Calculated properties

Stillinger-Weber (force field) gives ZnS [P3m1] a V/N of 19.8 Å3/atom. Measurements on ZnS (4-layer polytype, P63mc) find a volume of 19.81 Å³/atom (diffraction). MEAM (force field) gives fcc Ni (under biaxial strain of +1.5% in the (111) plane) a V/N of 11.1 Å3/atom. Experiment gives unstrained Ni (Fm-3m) a volume of 10.94 Å³/atom (diffraction). PBE+D3(BJ) predicts that InSbTe3 [C2/m] has a V/N of 30.8 Å3/atom. PET-OMAD-S (machine-learned potential) predicts that PbGe7 [P3m1] has a V/N of 24.9 Å3/atom. GGA-PBEsol gives TiGe2 [Immm] a V/N of 15.7 Å3/atom. When TiGe2 (Fddd) is measured, the volume is 15.97 Å³/atom (diffraction). GGA-PBEsol predicts that AgTaO3 [R3c] has a V/N of 12.0 Å3/atom. Experimentally, it has a volume of 12.10 Å³/atom (diffraction). rev-vdW-DF2 gives beta-SnS [Cmcm] a V/N of 24.1 Å3/atom. In the lab, SnS (Pnma) shows a volume of 24.31 Å³/atom (diffraction). GGA-PBEsol gives Nb2SnO6 [P-3m1] (at 6 GPa) a V/N of 10.9 Å3/atom. Experimentally, Nb2SnO6 (C2/c) at ambient pressure has a volume of 12.87 Å³/atom (diffraction).